| Formula | Space group | System | experiment | Functional | Result |
|---|---|---|---|---|---|
| hexagonal GeO₂ | - | - | - | HSE06 | frequency of the lowest Γ-point optical mode (negative values denote imaginary frequencies) 117.5 1/cm |
| B₃AlAsSb₃ | P3m1, trigonal | - | - | HSE06 | frequency of the lowest Γ-point optical mode (negative values denote imaginary frequencies) 47.16 1/cm |
| Mg₂GeO₄ | Fddd, orthorhombic | - | Mg2GeO4 (Fd-3m): volume = 10.01 Å³/atom (diffraction) | PBEsol | volume per atom 11.1 Å³ per atom |
| K₂GaF₅ | P4/mmm, tetragonal | lattice parameters set to K₂AlF₅ values | - | r²SCAN+D3(BJ)-ATM | static dielectric constant 5.0 |